First-principles data

vacancy-ordered double perovskite Rb2PdCl6 (Fm-3m)
functional: LDA
volume: 24.1 Å³/atom
experiment: volume 27.69 Å³/atom (diffraction)

Ge3 Se2 Sn1 Te2 (R3m, rhombohedral), neutral Ge-on-Te antisite defect (GeTe) (3-fold site), 32-atom cell
functional: rev-vdW-DF2
mean outward shift of the defect site's first shell of neighbours: -0.300 Å
largest shift of a host atom: 0.303 Å

Nb1 Se4 W1 (C2/m, monoclinic)
functional: PBE+D3(BJ)
lattice constant a: 25.83 Å
lattice constant b: 3.349 Å
lattice constant c: 5.806 Å
density: 8.039 g/cm³
mean distance to the nearest neighbour: 2.547 Å
β of the conventional cell: 102.9 °

Ga1 In3 Se8 Tl4 (P-42m, tetragonal)
functional: PET-OMAD-S (machine-learned potential)
formation energy: -0.50 eV/atom

(110) In1 Pb4 Te5 surface (I4/mmm, tetragonal), 6.4 Å film
functional: PBE
density of states within about 0.2 eV of the Fermi level: 0.211 states/eV per atom

Cr1 K1 O2 (C2/m, monoclinic), neutral K monovacancy (VK), 32-atom cell
functional: PBE
remark: doubtful
net spin moment of the cell: 0.040 μB
largest spin moment on one atom: 2.297 μB

Ge7 Si1 (Pmn21, orthorhombic), neutral Ge monovacancy (VGe) (site 2 of 7), 32-atom cell, Ge-rich
functional: r2SCAN
remark: doubtful: it includes the strain energy of another functional's geometry
formation energy: 3.11 eV

Au2 P2 Pb1 (Cmcm, orthorhombic), Sn incorporated on the P sublattice (SnP), 1 in 12
functional: PBE
substitution energy: 0.78 eV

Hf1 Se4 Zr1, freestanding sheet
functional: HSE06@PBE
electron affinity: 4.70 eV

ZrO2 (P42/nmc), Ta substituting for Zr, 1 in 8
functional: r2SCAN
net spin moment of the cell: 1 μB
largest spin moment on one atom: 0.700 μB

(100) Ge1 Sc2 Te4 surface (I-4m2, tetragonal), 8.9 Å film
functional: MACE-MPA-0 (machine-learned potential)
surface energy: 0.21 J/m2

Ba1 O6 Sr1 Ta2 (P4/mmm, tetragonal), neutral O monovacancy (VO) (site 3 of 3), 30-atom cell
functional: PBEsol
density of states within about 0.4 eV of the Fermi level: 0.243 states/eV per atom

Ge1 Si1 (R-3m, rhombohedral)
functional: MS2
theoretical widest gap near the Fermi level: 0.709 eV
theoretical gap between filled and empty levels: 0.709 eV
experiment: Si0.5Ge0.5 (alloy, amorphous): optical gap 1.45 eV (film, hydrogenated a-Si,Ge:H, about 50 at.% Ge, glow discharge, Tauc plot)

(111) diamond-cubic Ge surface, 13.3 Å film, hydrogen-capped
functional: PBE
ionization energy: 4.44 eV

(010) Co2 Fe3 surface (Fmmm, orthorhombic), 4.0 Å film
functional: EAM (force field)
surface energy: 1.73 J/m2

Hf2 S3 Se3 (Pm, monoclinic)
functional: PBE+D3(BJ)
mean spacing of the layers: 9.033 Å

1T-HfS2 (P-3m1, trigonal)
functional: HSE06@PBE
theoretical band gap: 1.75 eV
experiment: band gap 2.0 eV (indirect)

Nb1 S2 Se2 Sn1 (Pmm2, orthorhombic)
functional: PBE+rVV10L
density of states within about 0.4 eV of the Fermi level: 0.331 states/eV per atom

Ag6 Au1 (R-3, rhombohedral)
functional: PET-OMat-S (machine-learned potential)
elastic constant C44: 18.70 GPa

(11-20) h-WO3 surface (P6/mmm, hexagonal), 12.4 Å film
functional: PBE
surface energy: 1.16 J/m2

Lu1 Si2 (P6/mmm, hexagonal), neutral Lu monovacancy (VLu), 36-atom cell
functional: r2SCAN
density of states within about 0.4 eV of the Fermi level: 0.443 states/eV per atom

InGaP2 (P3m1)
functional: PBEsol
volume: 22.6 Å³/atom

Te5 Zr1 (Cmcm, orthorhombic), neutral Zr monovacancy (VZr), 36-atom cell, Te-rich
functional: LDA
remark: doubtful: it includes the strain energy of another functional's geometry
formation energy: 1.88 eV

(001) Mg1 O5 Zr2 surface (Cmcm, orthorhombic), 5.2 Å film
functional: PBE
theoretical band gap: 3.57 eV